DFT results

| compound | space group | method | result | measured |
|---|---|---|---|---|
| Ag1 O1 S1 Sc1 | P3m1, trigonal | MACE-MPA-0 (machine-learned potential) | Voigt–Reuss–Hill shear modulus 15.56 GPa; Young's modulus (Voigt–Reuss–Hill average) 43.50 GPa; elastic stiffness constant C11 103.4 GPa; elastic stiffness constant C12 69.19 GPa; elastic stiffness constant C13 52.05 GPa; elastic stiffness constant C33 93.19 GPa | - |
| gallium monophosphide | - | DFT-PBE | Voigt–Reuss–Hill shear modulus 50.81 GPa; Young's modulus (Voigt–Reuss–Hill average) 124.9 GPa; elastic stiffness constant C11 125.2 GPa; elastic stiffness constant C12 52.78 GPa; elastic stiffness constant C44 63.74 GPa | shear modulus = 55.3 GPa (isotropic average of measured elastic constants), Young's modulus = 140 GPa, C11 = 143.9 GPa (zinc blende), C12 = 62 GPa, C44 = 70.5 GPa (single crystal, 298 K) |
| K1 La1 O6 Ru2 | P4/mmm, tetragonal | MACE-MPA-0 (machine-learned potential) | Voigt–Reuss–Hill shear modulus 56.88 GPa; Young's modulus (Voigt–Reuss–Hill average) 153.8 GPa; elastic stiffness constant C11 227.7 GPa; elastic stiffness constant C12 131.4 GPa; elastic stiffness constant C13 140.8 GPa; elastic stiffness constant C33 284.7 GPa | - |
| Mg3 O5 Zn2 | R-3m, rhombohedral | rigid-ion Morse (force field) | Voigt–Reuss–Hill shear modulus 105.4 GPa; Young's modulus (Voigt–Reuss–Hill average) 263.8 GPa; elastic stiffness constant C11 320.4 GPa; elastic stiffness constant C12 107.7 GPa; elastic stiffness constant C13 101.9 GPa; elastic stiffness constant C33 326.4 GPa | - |
| Hg1 S8 Zn7 | P3m1, trigonal | MACE-MPA-0 (machine-learned potential) | Voigt–Reuss–Hill shear modulus 28.53 GPa; Young's modulus (Voigt–Reuss–Hill average) 74.93 GPa; elastic stiffness constant C11 105.3 GPa; elastic stiffness constant C12 52.49 GPa; elastic stiffness constant C13 39.67 GPa; elastic stiffness constant C33 127.7 GPa | - |
| PtRuNi2Si4 | Pm | MACE-MPA-0 (machine-learned potential) | Voigt–Reuss–Hill shear modulus 74.48 GPa; Young's modulus (Voigt–Reuss–Hill average) 195.2 GPa | - |
| Cd1 Hg1 Se2 | P-4m2, tetragonal | PET-OMat-S (machine-learned potential) | Voigt–Reuss–Hill shear modulus 14.09 GPa; Young's modulus (Voigt–Reuss–Hill average) 38.06 GPa; elastic stiffness constant C11 66.14 GPa; elastic stiffness constant C12 23.81 GPa; elastic stiffness constant C13 37.12 GPa; elastic stiffness constant C33 52.51 GPa | - |
| S4 Sn1 V1 | P3m1, trigonal | PET-OMat-S+D3(BJ) (machine-learned potential) | Voigt–Reuss–Hill shear modulus 19.59 GPa; Young's modulus (Voigt–Reuss–Hill average) 49.81 GPa; elastic stiffness constant C11 115.8 GPa; elastic stiffness constant C12 31.15 GPa; elastic stiffness constant C13 11.79 GPa; elastic stiffness constant C33 38.61 GPa | - |